How well do first-principles methods describe FeSb2 (Pnnm)?

Bulk modulus: calculated: GGA-PBEsol 120 GPa; r²SCAN 82 GPa; r2SCAN+rVV10 87 GPa | experiment: 84 GPa (orthorhombic marcasite-type, high-pressure compression experiment)
Density: calculated: r2SCAN+rVV10 7.99 g/cm³; GGA-PBEsol 8.588 g/cm³; GGA-PBE 8.025 g/cm³; r²SCAN 7.84 g/cm³ | experiment: 8.16 g/cm³ (loellingite, 298 K)
Band gap: calculated: r2SCAN+rVV10 0.00 eV; vdW-DF-C09 0.00 eV; TPSS 0.00 eV; LDA 0.00 eV; OFR2 0.00 eV; SCAN 0.00 eV; PW91 0.00 eV; vdW-DF 0.00 eV; PBEsol+DMFT 0.00 eV; WC 0.00 eV; r²SCAN 0.00 eV; HSE 0.00 eV; GGA-PBEsol 0.00 eV; GGA-PBE 0.00 eV | experiment: 0.05 eV; 0.03 eV (marcasite, electrical transport); 0.03 eV (single crystal, thermally activated resistivity)
Formation energy: calculated: GGA-PBEsol -0.104 eV/atom; SevenNet-l3i5 (machine-learned potential) -0.056 eV/atom; PET-OMat-S (machine-learned potential) -0.025 eV/atom; SevenNet-0 (machine-learned potential) -0.074 eV/atom; r²SCAN 0.074 eV/atom; r2SCAN+rVV10 0.058 eV/atom; GGA-PBE -0.03 eV/atom; MACE-MPA-0 (machine-learned potential) -0.04 eV/atom; LDA -0.156 eV/atom | experiment: -15.1 kJ/mol, or -0.0522 eV/atom (formation enthalpy, 298 K)
Volume: calculated: GGA-PBE 20.65 Å³/atom; r²SCAN 21.06 Å³/atom; PET-OMat-S (machine-learned potential) 20.44 Å³/atom; SevenNet-l3i5 (machine-learned potential) 20.2 Å³/atom; CHGNet 0.3.0 (machine-learned potential) 20.25 Å³/atom; OFR2 19.44 Å³/atom; vdW-DF-C09 19.79 Å³/atom; SevenNet-0 (machine-learned potential) 20.43 Å³/atom; r2SCAN+rVV10 20.73 Å³/atom; LDA 18.96 Å³/atom; MACE-MPA-0 (machine-learned potential) 20.18 Å³/atom; GGA-PBEsol 19.29 Å³/atom; vdW-DF 21.98 Å³/atom; revTPSS 19.18 Å³/atom | experiment: 20.32 Å³/atom (diffraction); 20.94 Å³/atom (diffraction)
Highest zone-center phonon (calculated without LO-TO splitting): calculated: PET-OMat-S (machine-learned potential) 269.7 cm⁻¹; GGA-PBEsol 290.6 cm⁻¹; r²SCAN 287.8 cm⁻¹; vdW-DF 238.5 cm⁻¹ | experiment: 269 cm⁻¹ (orthorhombic Pnnm, single crystal, 295 K, polarized infrared reflectance); 276.9 cm⁻¹ (orthorhombic Pnnm, single crystal, 5 K, infrared reflectance); 277 cm⁻¹ (at 5 K, by infrared reflectance, on a single crystal); 269.1 cm⁻¹ (orthorhombic Pnnm, single crystal, 295 K, infrared reflectance)
Debye temperature: calculated: r²SCAN 393.4 K; GGA-PBEsol 381.8 K | experiment: 327 K (from 270-560 K data, Mössbauer isomer shift); 380 K (marcasite, from Mössbauer centre shift, Fe site, 57Fe Mössbauer)
Direct gap: calculated: HSE 1.20 eV | experiment: 0.13 eV (smallest direct gap, marcasite, optical conductivity)